compound & space group & system & method & remark & volume per atom [Å³ per atom] & measured \\
\hline
monoclinic NbV2N & C2/m, No. 12 & - & r2SCAN & - & 12.4 & - \\
orthorhombic Mo5RuRhAl & Pmm2, No. 25 & - & PBEsol & - & 14.7 & - \\
HfZr2Co3Zn3In3 & Imm2 & +1.5% biaxial strain in the (001) plane & vdW-DF-cx & - & 16.0 & - \\
monoclinic BaSrSn2Te4 & P2/m, No. 10 & - & OFR2 & - & 35.5 & - \\
monoclinic Hg3In3AsP2Se3 & Cm, No. 8 & - & HSE06 & - & 27.8 & - \\
hexagonal diamond silicon & P63/mmc, No. 194 & - & HSE06 & - & 20.1 & Si (Fd-3m): volume 20.02 Å³/atom (diffraction) \\
cubic TiRhAs & F-43m, No. 216 & - & r2SCAN+rVV10 & - & 16.6 & TiRhAs (Pnma): volume 14.88 Å³/atom (diffraction) \\
tetragonal MgLi2SnSe4 & I-4, No. 82 & - & r2SCAN & - & 25.8 & - \\
orthorhombic Gd2MnCo2 & Immm, No. 71 & - & HSE06 & doubtful: it relaxed to a cell whose proportions differ from the given one's by over 8% & 21.2 & - \\
orthorhombic CuScSe2 & Pmm2, No. 25 & at 0.5 GPa & LDA & - & 21.8 & - \\
cubic VRu2Si & Fm-3m, No. 225 & at 10 GPa & r2SCAN & not the ground state & 12.4 & - \\
tetragonal NaPtPS4 & I4/mcm, No. 140 & - & MACE-MPA-0 (machine-learned potential) & - & 24.2 & - \\
monoclinic Ba2Cu2O3 & C2/m, No. 12 & - & PBEsol & - & 20.5 & - \\
rhombohedral Na2SnGeCl6 & R3, No. 146 & -0.5% axial strain in the [1-100] direction & PBEsol & - & 27.6 & - \\
rhombohedral TlRhF6 & R-3, No. 148 & - & rev-vdW-DF2 & - & 13.7 & - \\
orthorhombic SrCaMgAsP & Cmc21, No. 36 & - & PBEsol & - & 24.9 & - \\
monoclinic Ag2ZnSiS2Se2 & C2, No. 5 & - & PBEsol+U & - & 21.5 & - \\
rhombohedral CaI2 (calcium iodide) & R-3m, No. 166 & - & vdW-DF3-opt1 & - & 39.0 & - \\
tetragonal Ba2Ca2SbTe2Cl & I4/mmm, No. 139 & - & PET-MAD-S 1.6 (machine-learned potential) & - & 37.8 & - \\
orthorhombic MgSn2Sb2 & Cmc21, No. 36 & - & PBEsol & - & 27.5 & - \\
monoclinic Tl2HSBr & P21/m, No. 11 & - & r2SCAN & - & 27.2 & - \\
In4N2AsSb & Pmm2 & - & HSE06 & - & 22.4 & - \\
tetragonal Cs2Ca2AsBi & P4mm, No. 99 & - & PBEsol & - & 39.8 & - \\
tetragonal MgB2SiN4 & I-42m, No. 121 & - & PBEsol & - & 8.0 & - \\
cubic V3Ru & Pm-3n, No. 223 & - & PET-MAD-S 1.6 (machine-learned potential) & - & 13.4 & - \\
alpha-tin(II) selenide & Pnma, No. 62 & - & BEEF-vdW & - & 30.1 & SnSe (Fm-3m): volume 27.27 Å³/atom (diffraction) \\
orthorhombic SrAl2O4 (strontium aluminate) & Pnma, No. 62 & at 2.5 GPa & rigid-ion Morse (force field) & - & 10.1 & SrAl2O4 (P21) at ambient pressure: volume 13.71 Å³/atom (diffraction) \\
Mg2PdAuAl & C2/c & - & PBEsol & - & 17.9 & - \\
monoclinic Ca3MoO6 & C2/m, No. 12 & - & vdW-DF3-opt1 & - & 12.9 & - \\
monoclinic BiSbTe2S & P2/m, No. 10 & - & LDA & - & 29.4 & - \\
Au2Ga & P63/mmc & - & PBEsol & - & 18.5 & Au2Ga (Cmc21): volume 16.81 Å³/atom (diffraction) \\
chalcopyrite copper gallium disulfide & I-42d, No. 122 & -1% axial strain in the [110] direction & HSE06 & - & 18.9 & unstrained CuGaS2 (I-42d): volume 18.72 Å³/atom (diffraction) \\